Simulation summary

According to r2SCAN, the (010) surface of monoclinic Ba2MgO3 (barium magnesium oxide) [C2/c] has an ionization energy of 2.9 eV. According to r2SCAN, hcp zinc metal [P6_3/mmc] has an atomic volume of 14 A^3/atom. Experiment gives it a volume of 15.21 Å³/atom (diffraction). At the r2SCAN level, orthorhombic Er2Co2Sn intermetallic [Cmmm] shows a density ρ of 9.42 g/cc, an energy relative to the most stable decomposition products of 44 meV atom⁻¹ and an electronic density of states at the Fermi level N(EF) of 0.31 per eV per atom. According to HSE06, pyroxene-type BiGaO3 has a calculated minimum direct band gap of 3.17 eV and a calculated band gap including spin-orbit coupling of 2.91 eV. At the r2SCAN level, In in dilute solid solution in orthorhombic Y20InSi11 (yttrium indium silicide) [Amm2] shows a dopant solution energy of -1.20 eV, an enthalpy of solution of the dopant at saturation of 0.32 eV, an impurity relaxation volume Ω_rel of 11.9 Å3 and an Eb (solute–vacancy) of 0.04 eV. According to r2SCAN, V(O)^0 in monoclinic Sr2ScIrO6 (strontium scandium iridium oxide) [C2/m] (O-rich) has a formation energy of 3.8 eV. According to a fit to the RPA's screening (on r²SCAN's bands), monoclinic scandium orthoborate [C2/c] has a screening parameter of 1.47 Å⁻¹. According to r²SCAN+rVV10, pyrochlore Y2Ti2O7 [Fd-3m] has an incompressibility of 207 GPa. When it is measured, the bulk modulus is 170.7 GPa (single crystal, resonant ultrasound spectroscopy). According to r2SCAN, the (001) surface of orthorhombic TaPt2 intermetallic [Immm] has a specific surface energy of 2.4 J/m^2. According to r2SCAN, orthorhombic Ba3PdAs2 (barium palladium arsenide) [Pnma] has a density ρ of 5.77 g/cc, an energy relative to the most stable decomposition products of 2 meV atom⁻¹ and an energy of cohesion of 3.84 eV atom⁻¹. According to r2SCAN, hexagonal U2Co3Si (uranium cobalt silicide) [P6_3/mmc] has a majority-minus-minority spin polarisation of the current of 0.00 %, a minimum plasma frequency over all directions of 2.25 eV, a ħω_p (largest principal component) of 3.94 eV, a ρλ product of 16.3 10⁻¹⁶ Ω m², a resistivity–mean free path product along the most favorable axis of 10.9 10⁻¹⁶ Ω m² and a worst-axis ρλ product of 21.8 10⁻¹⁶ Ω m². According to r2SCAN, monoclinic Ti4Ta2C5 (titanium tantalum carbide) [C2/m] has an αV/3 at 300 K (r2SCAN, full QHA) of 5.2 10⁻⁶/K and a fraction of the positive contribution to thermal expansion canceled by modes with negative Grüneisen parameters at 300 K (r2SCAN) of 0.00 %. At the HSE06 level, orthorhombic Al5O6(BO3) [Cmc2_1] shows a calculated bandgap of 6.8 eV. At the r2SCAN level, V(O)^0 in cubic Ca6MoO8 (calcium molybdenum oxide) [Fm-3m] (O-rich) shows a formation energy of 5.9 eV. At the HSE06 level, orthorhombic sodium potassium fluorosilicate [Pnma] shows a calculated minimum direct band gap of 9.77 eV. At the HSE06 level, orthorhombic CZSiS [Pmn2_1] shows a calculated bandgap of 2.7 eV. Experiment gives it a band gap of 3.04 eV (orthorhombic, wurtzite-derived). According to PBEsol, the (001) surface of TlCu4Se3 [P4/mmm] has a work function φ of 3.6 eV. According to r2SCAN, kappa-Hf9W4Co has an atomic volume of 20 A^3/atom. At the HSE06 level, double perovskite lanthanum magnesium titanate shows a static k value of 30. Experimentally, it has a static permittivity of 27 (polycrystal, microwave parallel-plate resonator). At the r²SCAN+rVV10 level, rhombohedral NaTaN2 (sodium tantalum nitride) [R-3m] shows an incompressibility of 151 GPa. At the r²SCAN+D4 level, TaSe5 [Cmcm] shows an interlayer slip barrier per unit area of 3.37 meV Å⁻² and a sliding energy barrier (higher value if there are two interlayer gaps) of 3.37 meV Å⁻². At the r2SCAN level, the (02-21) surface of trigonal Ti3NbAl2 intermetallic [P-3m1] shows a work function φ of 3.7 eV. According to r²SCAN+rVV10, rhombohedral Dy4Se3 (dysprosium selenide) [R-3m] has an atomic volume of 25 A^3/atom. According to r2SCAN, Zn(i) in pyrite-type platinum dinitride has a binding energy of an extra zinc atom to the host lattice of -9.41 eV, a single-Zn insertion potential of -4.70 V, a volume occupied by a single inserted Zn atom of 22.4 Å3 and a total magnetic moment of the cell with one extra Zn atom relative to the pristine cell of 1.86 μB. According to r²SCAN+rVV10, Zn3Mo2O9 [P21/m] has a shear modulus G of 26 GPa and a modulus of elasticity of 68 GPa. At the r2SCAN level, the (010) surface of monoclinic K2Zn3O4 (potassium zinc oxide) [C2/c] shows a specific surface energy of 0.6 J/m^2. According to HSE06, PrTaO4 [P21/c] (remark: 4f levels left out) has a calculated bandgap of 5.2 eV. According to HSE06, orthorhombic Ga2SnO4 (gallium tin oxide) [Ama2] has a calculated minimum direct band gap of 4.25 eV, a calculated band gap including spin-orbit coupling of 4.14 eV, a density ρ of 5.05 g/cc and an energy relative to the most stable decomposition products of 51 meV atom⁻¹. According to HSE06, monoclinic HgCdTe2 (mercury cadmium telluride) [C2/m] has a calculated minimum direct band gap of 0.92 eV and a calculated band gap including spin-orbit coupling of 0.46 eV. According to PBEsol, tetragonal HfNb4Sb4 (hafnium niobium antimonide) [I4/m] has a density ρ of 9.07 g/cc, an energy relative to the most stable decomposition products of 49 meV atom⁻¹ and an electronic density of states at the Fermi level N(EF) of 0.43 per eV per atom. At the r²SCAN+U level, triclinic Li3V5O10 (lithium vanadium oxide) [P1] shows a shear modulus G of 54 GPa and a modulus of elasticity of 136 GPa. According to r²SCAN, by a search for non-collinear orders, Co6Si2B [P-62m] has a M_tot (noncollinear) of 0.00 μB per formula unit.